Simulation summary

When Co3 H3 Ni4 (#166) is calculated with DFT (r2SCAN), the formation energy is 0.07 eV per atom. We ran DFT (r2SCAN) on WB2O5 (P21/c) and found that its formation energy is -2.13 eV per atom. When Fe3 Li2 N3 (#1) is calculated with DFT (r2SCAN), the formation energy is -0.26 eV per atom. When CaI2 (P42/mnm) is calculated with DFT (r2SCAN), the formation energy is -1.83 eV per atom. Experimentally, CaI2 (P-3m1) has a formation enthalpy of -127.8 kcal/mol. We ran DFT (r2SCAN) on NaTi3N4 (R-3m) and found that its formation energy is -1.60 eV per atom. When Ga2 Ta1 Te5 (#2) is calculated with r2SCAN+rVV10, the formation energy is -0.36 eV per atom. We ran DFT (r2SCAN) on Ca3 Mn4 Na1 Te8 (#164) and found that its formation energy is -1.07 eV per atom. We ran DFT (r2SCAN) on Co2 Ge3 Mn3 (#193) and found that its formation energy is -0.12 eV per atom. We ran DFT (r2SCAN) on O5 Pt1 Zn3 (#194) and found that its formation energy is -1.18 eV per atom. When triniobium aluminide (#86) is calculated with DFT (r2SCAN), the formation energy is -0.09 eV per atom. As measured, Nb3Al (Pm-3n) has a formation enthalpy of -77 kJ/mol (powder, 298 K, Knudsen effusion vapour pressure). We ran DFT (r2SCAN) on Be1 Mg1 O3 Zn1 (#1) and found that its formation energy is -2.45 eV per atom. We ran DFT (r2SCAN) on B3 Be5 Ta3 W1 (#187) and found that its formation energy is -0.52 eV per atom. We ran DFT-PBEsol on Fe6 La12 Sn1 (#204) and found that its formation energy is 0.00 eV per atom. When Fe1 Ni2 Sn1 (#225) is calculated with DFT (r2SCAN), the formation energy is -0.06 eV per atom. We ran r2SCAN+rVV10 on selenium monoxide (#5) and found that its formation energy is -0.54 eV per atom. When Br2 Co2 O5 Sr3 (#64) is calculated with r2SCAN+U+rVV10, the formation energy is -2.20 eV per atom.